When Hf3GaC2 (P63/mmc) is calculated with r2SCAN meta-GGA, the bulk modulus B is 170 GPa.
When Hf3Si4AsTe (Cmcm) is calculated with r2SCAN meta-GGA, the bulk modulus B is 112 GPa.
We ran r2SCAN meta-GGA on RuCa39O40 (P4/m) and found that its bulk modulus B is 119 GPa.
When CuLi2AsS4 (I-4) is calculated with r2SCAN meta-GGA, the bulk modulus B is 45 GPa.
When Y3AsSe3 (I4_132) is calculated with r2SCAN meta-GGA, the bulk modulus B is 53 GPa.
When Zn4Sr4Ge19 (I-43m) is calculated with r2SCAN meta-GGA, the bulk modulus B is 64 GPa.
When wurtzite zinc monosulfide (P6_3mc) is calculated with r2SCAN meta-GGA, the bulk modulus B is 78 GPa. As measured, it has a bulk modulus of 76 GPa (single crystal).
When MnSb2SiO6 (P-1) is calculated with r2SCAN+U, the bulk modulus B is 32 GPa.
We ran r2SCAN meta-GGA on AlGa2Ta (I-4m2) and found that its bulk modulus B is 146 GPa.
We ran DFT (PBEsol) on Sn2In5Au4Y (P-42m) and found that its bulk modulus B is 75 GPa.
We ran r2SCAN meta-GGA on NbO5As (Cc) and found that its bulk modulus B is 57 GPa.
We ran r2SCAN meta-GGA on carbon dioxide (Pa-3) and found that its bulk modulus B is 8 GPa. When it is measured, the bulk modulus is 8 GPa (from measured speeds of sound).
When PrRu2Si2 (Fddd) is calculated with r2SCAN meta-GGA, the bulk modulus B is 139 GPa.
When MgSc2O4 (Fd-3m) is calculated with DFT (PBEsol), the bulk modulus B is 153 GPa.
When Au2Ti3N2 (P-3m1) is calculated with r2SCAN meta-GGA, the bulk modulus B is 187 GPa.
When Al13Gd9Ca3Si7O44N4 (C2) is calculated with r2SCAN meta-GGA, the bulk modulus B is 180 GPa.